compound, method, volume per atom [Å3/atom], experimental value
A15 Mo₃Pt, PET-OMAD-S (machine-learned potential), 15.2, volume = 15.50 Å³/atom (diffraction)